Simulation summary

formula	symmetry	case	functional	remark	result	experimental value
double perovskite Sr2ZnMoO6	#87	Ta-on-Mo substitution, 1 of 4 replaced	DFT (PBEsol)	-	largest spin moment on one atom 0.079 μB	-
CuInSe2 (copper indium diselenide)	#160	(11-20)-oriented surface, 8.2 Å thick film	DFT (PBEsol)	-	electron affinity 4.52 eV	CuInSe2 (chalcopyrite, I-42d): electron affinity = 4.7 eV
SnGe2SeTe2	#156	Sb-on-Ge substitution (3-fold site), 1 of 8 replaced	optB88-vdW	doubtful	substitution energy 0.77 eV	-
ZnTe (zinc telluride)	#216	-	DFT (PBE)	-	energy of formation -0.47 eV per atom	formation enthalpy = -120 kJ/mol (zincblende (B3), 298 K)
ZrCuSiP	#129	-	DFT (PBEsol)	-	lattice constant a 3.563 Å; lattice constant c 9.359 Å	a = 3.566, c = 9.421 Å (powder X-ray diffraction)
ZrGeO4 (zirconium germanate)	-	slab model of the (001) surface, ~10 Å thick, outermost O replaced by Se	DFT (PBEsol)	-	ionization potential 4.85 eV	-
VSiC2	#160	(11-20)-oriented surface, 9.3 Å thick film	PET-OMAD-S (machine-learned potential)	-	surface energy 2.33 J/m²	-
NiZnAs2Te2	#31	(110)-oriented surface, 8.2 Å thick film	r2SCAN+rVV10	doubtful: it includes the strain energy of another functional's geometry	surface energy 0.52 J/m²	-
InGaAlAs3	#44	(010)-oriented surface, 4.2 Å thick film	RPBE	-	ionization potential 5.14 eV	-
Si4Ge3Sn	P3m1	Pb substituting for Sn, 1 in 4	GFN1-xTB (tight binding)	-	density of states within about 0.4 eV of the Fermi level 0.166 states/eV per atom	-
Ta3B4	#71	Zr-on-Ta substitution (12-fold site), 1 of 15 replaced	AM05	doubtful: it includes the strain energy of another functional's geometry	substitution energy -0.76 eV	-
rock-salt lead telluride	#225	(001)-oriented surface, 9.8 Å thick film	RPBE	doubtful: it includes the strain energy of another functional's geometry	surface energy 0.12 J/m²	-
GaAl6	#12	-	DFT-LDA	-	calculated band gap 0.00 eV	-
WCrSi4	#12	(110)-oriented surface, 11.6 Å thick film	DFT (PBE)	doubtful	calculated band gap 0.00 eV	-
Pt3Bi2S2	I213	neutral Bi vacancy, 28-atom cell	r2SCAN meta-GGA	-	density of states within about 0.4 eV of the Fermi level 0.253 states/eV per atom	-
Ni2MnAl	#123	-	r2SCAN meta-GGA	-	density of states within about 0.4 eV of the Fermi level 0.344 states/eV per atom; spin polarisation near the Fermi level -17.63 %; largest spin moment on one atom 3.611 μB	-
YSc2InN4	R-3m	-	r2SCAN meta-GGA	-	lattice constant a 3.299 Å; lattice constant c 31.97 Å	-
α-magnesium	-	-	r2SCAN meta-GGA	-	density 1.794 g/cm³; mean distance from Mg to its 12 nearest neighbours 3.169 Å	density = 1.738 g/cm³ (at STP)
R8 germanium	-	(11-20)-oriented surface, 17.3 Å layer with hydrogen surface passivation	DFT (PBEsol)	-	work function 4.14 eV	-
L11 NiCu	-	(11-20)-oriented surface, 6.2 Å thick film	DFT (PBEsol)	-	work function 4.60 eV	-
Li2O (lithium oxide)	#166	Cd-on-Li substitution, 1-in-16 doping, with +1.6% equibiaxial strain parallel to (111)	r2SCAN+D3(BJ)	-	net spin moment of the cell 0.969 μB; largest spin moment on one atom 0.165 μB	-
RhCo2	#164	(10-10)-oriented surface, 11.3 Å thick film	RPBE	-	density of states within about 0.2 eV of the Fermi level 1.294 states/eV per atom; spin polarisation near the Fermi level -51.02 %; largest spin moment on one atom 1.955 μB	-
InGaAlP3	#44	-	HSE06@PBE	-	calculated smallest direct gap 2.280 eV	-
Te	P4/mmm	-	DFT (PBEsol)	-	density of states within about 0.4 eV of the Fermi level 0.577 states/eV per atom	-
Ga2Al2NAs2P	Pm	-	DFT (PBE)	-	density 4.112 g/cm³; mean distance to the nearest neighbour 2.201 Å; lattice constant a 6.575 Å; lattice constant b 3.831 Å; lattice constant c 6.599 Å; β of the conventional cell 109.4 °	-
Al2AsP	#26	-	PET-OMat-S (machine-learned potential)	-	volume 22.1 Å³ per atom	-
sphalerite-type cadmium telluride	-	(110)-oriented surface, 9.1 Å thick film	HSE06@PBE	-	ionization potential 5.69 eV	ionisation energy = 5.8 eV ((110) face)
CaGa2As2	#166	(11-20)-oriented surface, 8.1 Å thick film	DFT (PBE)	-	ionization potential 3.73 eV	-
HfMoCN	P3m1	neutral N-on-C antisite, 36-atom cell	r2SCAN+SOC	-	density of states within about 0.4 eV of the Fermi level 0.365 states/eV per atom	-
Bi4Te3S3	-	isolated sheet	PBE+rVV10L	doubtful: it includes the strain energy of another functional's geometry	energy of formation -0.23 eV per atom	-
AlB2-type molybdenum diboride	-	-	r2SCAN+rVV10	-	calculated band gap 0.00 eV	band gap = 0 eV (hexagonal, metallic, no gap)
InGa3Se4	#156	Sn-on-Ga substitution (site 3 of 3), 8.33% Sn substitution	PBE+D3(BJ)	-	lattice constant a 3.862 Å; lattice constant c 16.13 Å; mean distance from the doped site to its 4 nearest neighbours 2.682 Å; change in volume per atom 1.308 %	-